First-principles data

HISS gives Sn_Se (site 1 of 3) in wurtzite-stannite Cu2MgSiSe4 (6.25% Sn-doped) (remark: doubtful: this method may have relaxed the cell to another structure than the given one) a calculated largest energy gap near the Fermi level of 1.690 eV and a calculated energy gap between occupied and unoccupied states of 1.690 eV. MS-PBEl gives a (100) film of LaPdAuGe2 (about 9 Å thick (on the ordered crystal's own axes), with Cd for the outermost Au) a work function Φ of 4.01 eV. DFT (PBEsol) gives S_I in H6AlO4I (space group #15) (1 of 4 replaced) a calculated largest energy gap near the Fermi level of 3.503 eV and a calculated energy gap between occupied and unoccupied states of 0.495 eV. DFT (PBEsol) predicts that CuAsSe (space group #62) has a V/N of 21.0 Å^3/atom. When CuAsSe (Pbcn) is measured, the volume is 21.29 Å³/atom (diffraction). r2SCAN meta-GGA gives ordered CdS0.875Se0.125 (space group #160) an a-axis length of 4.178 Å and a c of 81.92 Å. r2SCAN meta-GGA predicts that Br_S (site 2 of 4) in Sn3ZrS6Te2 (space group #8) (1 of 12 replaced) has an a-axis length of 13.25 Å, a lattice parameter b of 8.006 Å, a c of 7.363 Å, an avg. dopant–NN distance (3 neighbors) of 2.953 Å and an atomic volume change ΔΩ/Ω0 of 2.186 %. r2SCAN+D3(BJ) predicts that a (100)-oriented surface of GaCu2Ca2 (space group #15) (film thickness 13.7 Å) has a surface energy of 0.97 J/m^2. HSE06 hybrid DFT predicts that a neutral Al-on-Ti antisite (site 1 of 2) in Ti6CuAl (space group P-6m2) (24-atom cell) has a N(E) within ~0.4 eV of EF of 0.856 states/eV per atom. r2SCAN meta-GGA predicts that Ni4MnSi5Ge (space group #8) has a calculated VBM–CBM gap of 0.00 eV. PET-OMat-S (machine-learned potential) gives Y_Hf in MnHf (space group #227) (1 of 12 replaced) a substitution energy of 1.12 eV. PET-MAD-S 1.6 (machine-learned potential) gives PtTa2 (space group #140) a Hill-averaged shear modulus GH of 68.88 GPa, an E_VRH of 186.7 GPa, an elastic constant C11 of 305.4 GPa, an elastic constant C12 of 181.0 GPa, an elastic constant C13 of 138.9 GPa and an elastic constant C33 of 416.5 GPa. MACE-MPA-0 (machine-learned potential) predicts that Tl_Cd (site 5 of 5) in ordered Cd0.5Zn0.5S0.8Te0.2 (space group #1) (1 of 10 replaced) has a substitution energy of 1.39 eV. PET-OMat-S (machine-learned potential) predicts that neutral V_In (site 1 of 7) in In7As6Sb (space group #1) (28-atom cell, chemical potentials of the pure elements) has a formation energy E_f of 2.77 eV. DFT-LDA gives neutral V_Al in Al2Fe3Si (space group #194) (calculated in a cell of 36 atoms) a N(E) within ~0.4 eV of EF of 0.698 states/eV per atom, a spin polarization near the Fermi level of -39.68 %, a total magnetization of the cell of 27.81 μ_B and a largest atomic spin magnetic moment of 1.704 μ_B. DFT (PBEsol) predicts that PtCoFe3Mn3 (space group #25) (remark: doubtful) has an a-axis length of 3.534 Å, a lattice parameter b of 3.621 Å and a c of 7.044 Å. DFT (PBEsol) gives Sb_Si (site 4 of 7) in Si7C3 (space group #8) (1 of 21 replaced) a substitution energy of 1.52 eV. r2SCAN meta-GGA predicts that YF3 (space group P-3c1) has a calculated direct band gap of 8.455 eV. SCAN+rVV10 gives Sn2MnZr3Hf3 (space group #189) (remark: doubtful: it includes the strain energy of another functional's geometry) a formation energy of -0.41 eV per atom. OFR2 predicts that neutral V_Y in Cu3ScY2 (space group #123) (calculated in a cell of 24 atoms) has a N(E) within ~0.4 eV of EF of 0.788 states/eV per atom. r2SCAN meta-GGA gives InAu2Mg3 (space group #123) a N(E) within ~0.2 eV of EF of 0.322 states/eV per atom. rVV10 predicts that ordered Hf0.5Zr0.5Se0.5Te1.5 (space group #8) has a V/N of 30.2 Å^3/atom. r2SCAN meta-GGA predicts that neutral Pt_Ga in GaPtRh6 (space group #12) (calculated in a cell of 32 atoms) has an average outward relaxation of the first-neighbor shell around the defect of 0.019 Å and a largest atomic shift in the host crystal of 0.045 Å. r2SCAN meta-GGA predicts that neutral Ni_Ge (site 2 of 3) in NiSrGe2 (space group #10) (calculated in a cell of 32 atoms) has a N(E) within ~0.4 eV of EF of 0.477 states/eV per atom. DFT (PBEsol) gives a (11-20)-oriented surface of CaHSBr (space group #186) (film thickness 4.3 Å) an electron affinity (EA) of 2.56 eV.